Calculated properties

Ru2GeSi [P21], +0.75% uniaxial strain along [010] | PET-OMat-S (machine-learned potential) | lowest zone-centre optic mode frequency (negative when imaginary) 121.4 cm^-1
NbV4Si3 [I4/mcm], (001) biaxial strain, ε = +1.2% | r2SCAN meta-GGA | volume per atom 13.8 Å³ per atom
ordered Cd0.25Zn0.75S [P3m1], shear strain of +6.75% between the [0001] and [11-20] directions | HSE06@PBE | computed energy gap 2.45 eV; vs measured: Cd0.25Zn0.75S (alloy, P63mc): band gap = 3.2 eV (film, optical absorption)
Cd3CoSe2S2 [Amm2], no spin | RPBE | total energy with respect to the ferromagnetically initialised solution 868.5 meV per Co atom
ScLuTi2O6 [P-3m1], (10-10) biaxial strain, ε = +2.4% | DFT (PBE) | lattice parameter c 12.44 Å | crystal density 5.531 g/cm³ | average distance from each atom to its closest neighbor 2.047 Å | shortest O–X distance (X in the first shell) 1.955 Å | distance from oxygen to the furthest atom in its first coordination sphere 2.245 Å | lattice strain perpendicular to the (10-10) planes -2.294 %
ordered LiTa0.5Nb0.5O3 [I4mm], (001) biaxial strain, ε = -0.75% | DFT (PBEsol) | lattice constant a 5.479 Å | lattice parameter c 8.134 Å | crystal density 5.219 g/cm³ | average distance from each atom to its closest neighbor 1.924 Å | shortest Li–X distance (X in the first shell) 2.090 Å | distance from lithium to the furthest atom in its first coordination sphere 2.090 Å
ordered Ba0.5Sr0.5RuO3 [Imm2], +1.5% [010] uniaxial strain | DFT (PBEsol) | distance from oxygen to the furthest atom in its first coordination sphere 2.020 Å | mean lateral strain ε_lat -0.381 %
rutile VO2 [P42/mnm], +3% uniaxial strain along [100] | DFT-LDA | computed energy gap 0.00 eV; vs measured: unstrained VO2 (monoclinic M1, P21/c): band gap = 0.7 eV (approximate, insulating phase below 68 C)
La2Cu2Cr3O10 [I4/mmm] | PBE+U | net magnetization 0.00 Bohr magnetons per atom
ordered Mg0.25Zn0.75O [P3m1], (0001) biaxial strain, ε = +1% | PET-MAD-S 1.6 (machine-learned potential) | volume per atom 11.9 Å³ per atom
SbGaSe2Te [Cm] | DFT-LDA (remark: doubtful) | electronic density of states near the Fermi level (within about 0.2 eV) 0.189 states/eV per atom
CoAl [P63/mmc] | DFT (PBE) | crystal density 5.785 g/cm³ | average distance from each atom to its closest neighbor 2.488 Å | lattice constant a 2.715 Å | lattice parameter c 7.726 Å | average distance from the Al site to its 12 nearest neighbors 2.601 Å; vs measured: CoAl (Pm-3m): density = 6.07 g/cm³ (pycnometric)
NdIr3B2 [P6/mmm], +2.4% [11-20] uniaxial strain | DFT (PBEsol) | electronic density of states near the Fermi level (within about 0.2 eV) 1.317 states/eV per atom | near-E_F spin polarization 87.96 % | maximum local spin moment 3.119 Bohr magnetons | E_strained − E_unstrained 7.390 meV atom⁻¹ | uniaxial stress (tension positive) 7.362 GPa
NaBiZr2O6 [R3], (10-10) biaxial strain, ε = +2% | r2SCAN meta-GGA | E_strained − E_unstrained 6.624 meV atom⁻¹ | average in-plane stress (σ_xx + σ_yy)/2 (tensile > 0) 3.766 GPa
ordered ScIn0.5Ga0.5O3 [R3] | SevenNet-0 (machine-learned potential) | B_0 169 GPa
MgMn3Te4 [P-4m2] | SevenNet-0 (machine-learned potential) | volume per atom 32.9 Å³ per atom